Computed values

- Mg₂Pt (space group Fddd): r2SCAN net magnetic moment μ 0.00 μB per atom
- Rb2Mo2O7 (space group C2/c): r2SCAN calculated direct band gap 4.42 eV
- Al₂TeSe₂ (space group Cmc2₁): HSE06 calculated direct band gap 2.81 eV
- cation-first junction between In₂PSb and underlying GaSb held at +1.2% strain: PBEsol absolute strain in the barrier layer 0.212 %
- antiperovskite La3InN (space group Pm-3m), (111) surface: r2SCAN+rVV10 surface energy γ 1.23 J m⁻²
- GeCl3(NMe2), 400 °C: B3LYP-D3(BJ) saddle energies with OrbMol vibrations in transition-state theory log₁₀(selectivity for oxide) 0.15
- 850 °C-grown Ge with 10^20.03/cm³ Ga doping: VASP (PBEsol) (remark: an upper limit) log10 of the compensating charge density in e/cm³ 12
- YRhCu4 (space group F-43m): r2SCAN mean atomic volume 14.1 Å3/atom
- LaNiCu₄(101̄0) surface (space group P6̄m2): RPBE dissociative chemisorption energy of CH₄ with fragments on neighbouring sites at the RPBE level 0.06 eV
- Si: the Si(001) surface with 1 C, 2 Cl and 1 Si added, structure bc866a: our DFT code (PBEsol) ΔE vs. initial structure -0.09 eV
- silver titanate (Ag₂TiO₃) (space group C2/m): r2SCAN+rVV10 crystallographic density Dx 6.60 g/cm^3, energy relative to competing phases 6 meV atom⁻¹, cohesive energy (E_coh) 5.06 eV atom⁻¹
- TiPt(010) surface (space group Cmcm): PBE workfunction 4.56 eV
- ZnBeS₂ (space group Pmc2₁): r2SCAN mean atomic volume 17.0 Å3/atom
- AlPO4 (space group C2/c): r2SCAN calculated Eg 6.53 eV; vs experimental value: AlPO4 (phase not stated): optical gap 8.1 eV
- EuRu₂CP (space group Cmcm): r2SCAN crystallographic density Dx 8.78 g/cm^3, energy relative to competing phases -3 meV atom⁻¹, cohesive energy (E_coh) 5.78 eV atom⁻¹, DOS(EF) 0.74 per eV per atom
- beta-dimolybdenum nitride: r2SCAN mean atomic volume 11.9 Å3/atom; vs experimental value: volume 11.76 Å³/atom (diffraction)